Computed values

According to PBEsol, Cu₂La in P6/mmm, No. 191 has a lattice parameter a of 4.270 Å and a unit cell dimension c of 3.769 Å. In experiments on it, a = 4.346, c = 3.807 Å (diffraction).
At the r2SCAN level, potassium metaborate in R-3c, No. 167 shows a lattice parameter a of 12.768 Å and a unit cell dimension c of 7.253 Å. In the lab, it shows a = 12.79, c = 7.33 Å.
According to LDA, Magnéli phase tetravanadium heptoxide has a lattice parameter a of 5.305 Å, a b of 6.570 Å, a unit cell dimension c of 6.992 Å, an α of 64.03 deg, a lattice angle β of 69.16 deg and a unit cell angle ∠(a, b) of 73.55 deg. Measurements on V4O7 (P-1) find a = 5.504 Å (four-circle X-ray diffraction, on the paper's own axes).
According to BLYP, ZnTm₂S₄ in Pnma, No. 62 has a lattice parameter a of 13.601 Å, a b of 7.903 Å and a unit cell dimension c of 6.387 Å. In experiments on it, a = 13.308, b = 7.769, c = 6.285 Å (diffraction, on the paper's own axes).
According to LDA, alpha-chromia has a lattice parameter a of 4.720 Å and a unit cell dimension c of 13.778 Å. As measured, Cr2O3 (R-3c) has a = 4.959, c = 13.594 Å (rhombohedral).
According to LAK, spinel LiTi2O4 in Fd-3m has a lattice parameter a of 8.442 Å. Measurements on LiTi2O4 (Fd-3m) find a = 8.405 Å (spinel, 300 K).
At the HSE06 level, alpha-lithium zinc phosphate shows a lattice parameter a of 17.319 Å, a b of 9.785 Å, a unit cell dimension c of 17.212 Å and a lattice angle β of 111.00 deg.
According to B3LYP, Ba₆Al₄B₁₄O₃₃ in P-1, No. 2 has a lattice parameter a of 7.099 Å, a b of 14.111 Å, a unit cell dimension c of 14.872 Å, an α of 87.01 deg, a lattice angle β of 88.87 deg and a unit cell angle ∠(a, b) of 84.01 deg.